Compound  Space group  System  Theory  Remark  Result  lab value
Al2As3Ga2Sb  Cmm2  uniaxially strained by +3% along [010]  r2SCAN  -  strain energy per atom 6.973 meV atom⁻¹; σ (uniaxial, tension positive) 3.009 GPa  -
Sr2Lu2AgAuS6  Amm2  -  PBEsol  -  orientationally averaged effective hole mass (harmonic average) 0.513 m_0; polycrystalline shear modulus in the Voigt-Reuss-Hill approximation 24.20 GPa; aggregate Young's modulus Y (VRH) 64.16 GPa; maximum phonon frequency at Γ (simulation cell) 311.4 cm⁻¹; enthalpy of mixing ΔH_mix from the Cmcm end members SrLuAuS3 and SrLuAgS3 -0.553 meV atom⁻¹; Poisson's ratio (Hill) 0.325  -
Co2CuTi2  Immm  -  r2SCAN+rVV10  -  cell volume per atom 13.0 Å^3/atom  -
HfMo4  R-3m  -  PET-OMat-S (machine-learned potential)  -  cell volume per atom 16.6 Å^3/atom  -
Cs2VMnF6  Fm-3m  on the lattice of Rb2VMnF6  PBEsol  -  max. atomic spin moment ms 4.357 μB  -
Sr2SiO4 (strontium orthosilicate)  P2_1/m  P = 4 GPa  PBEsol  -  calculated energy gap 4.92 eV  -
CoCrNb  Imma  P = 3 GPa  PBEsol  -  mean density of states in a window of roughly ±0.2 eV centred on EF 1.345 states/eV per atom  -
Cl6Li2Re  R-3  -  rVV10  -  enthalpy of formation -1.38 eV/atom  -
Al2As2InN  P3m1  -  HSE06  -  calculated energy gap 0.00 eV  -
AlLi2Pd  F-43m  -  PET-OMat-S (machine-learned potential)  -  cell volume per atom 14.2 Å^3/atom  volume 13.72 Å³/atom (diffraction)
B4Co5IrSc2  Cmmm  -  r2SCAN  -  cell volume per atom 10.5 Å^3/atom  -
TaW2NbP4  P-6m2  -  HSE06  doubtful: it includes the strain energy of another functional's geometry  enthalpy of formation -0.79 eV/atom  -
CdCl3ISr  R3m  -  optB88-vdW  -  θD from elastic constants 143.1 K  -
Zr2TaN3  Immm  -  MACE-MPA-0 (machine-learned potential)  -  enthalpy of formation -1.47 eV/atom  -
As4Ta3Y4Zr  C2/m  -  PBEsol  -  K0 117 GPa  -
ZnZr  P4/mmm  -  BEEF-vdW  -  cell volume per atom 18.8 Å^3/atom  ZnZr (Pm-3m): volume 18.56 Å³/atom (diffraction)
SrO2 (strontium peroxide)  C2/c  -  HSE06+BSE  -  EB of the lowest-lying direct exciton 2.946 eV; lowest bright exciton energy 4.609 eV  -
Al4CN2O  I-42m  P = 12 GPa  revTPSS  -  calculated smallest direct gap 2.450 eV  -
HgIn2Te2Se2  P2  -  mBEEF  -  calculated energy gap 0.86 eV  -
BaCdO4Sn  Pmc2_1  -  AM05  -  orientationally averaged effective hole mass (harmonic average) 2.636 m_0  -
Cs3Li3Sb2  R-3m  -  LDA  doubtful  orientationally averaged effective hole mass (harmonic average) 1.309 m_0  -
YScAl2N4  P2/m  +3.6% biaxial strain in the (001) plane, other dimensions held  PBEsol  -  strain energy per atom 42.45 meV atom⁻¹; mean in-plane stress σ∥ (positive = tensile) 16.83 GPa  -
Hf2N2O  I4/mmm  -  PET-OMAD-S (machine-learned potential)  -  C44 20.37 GPa; Poisson's ratio (Hill) 0.386; vL (polycrystal) 5.312 km/s; transverse sound velocity vt of the polycrystalline aggregate 2.290 km/s; θD from elastic constants 299.5 K  -
MgCd4S2Te3  R3m  -  PBEsol  -  lowest optical phonon frequency at Γ (imaginary shown as negative) 22.17 cm⁻¹; average κL at 300 K 3.089 W/(m·K); in-plane (⊥ c) lattice thermal conductivity at 300 K 3.584 W/(m·K); average κL at 300 K (isotopically pure) 3.130 W/(m·K)  -
AlMnSi  Pnma  -  HSEsol  -  CBM effective mass 0.87 m_0  -
AgAlSSe  I2_12_12_1  -  PBEsol  -  CBM effective mass 0.17 m_0  -
O6RuTaV  P4_2nm  -  PBEsol  -  enthalpy of formation -2.17 eV/atom  -
Rb2SO2F4  I4/mmm  -  r2SCAN  doubtful  orientationally averaged effective hole mass (harmonic average) 8.766 m_0  -
ClCs2F  R-3m  -  M06-2X  -  calculated energy gap 8.06 eV  -
1T-palladium diselenide  -  -  BEEF-vdW  -  lowest optical phonon frequency at Γ (imaginary shown as negative) 116.3 cm⁻¹  -
CdTe2Zn  Pmm2  (001)-plane biaxial strain: -2%  LDA  -  cell volume per atom 29.8 Å^3/atom  -
CuAu-ordered copper indium diselenide  -  (001)-plane biaxial strain: +3%  r2SCAN  -  average κL at 300 K 6.736 W/(m·K); in-plane (⊥ c) lattice thermal conductivity at 300 K 7.147 W/(m·K); lattice thermal conductivity parallel to c (300 K) 5.914 W/(m·K); average κL at 300 K (isotopically pure) 6.780 W/(m·K)  unstrained CuInSe2 (I-42d): thermal conductivity 3.7 W/(m K) (298 K), thermal conductivity 4.6 W/(m K) (300 K), thermal conductivity 0.086 W/(cm K) (273 K)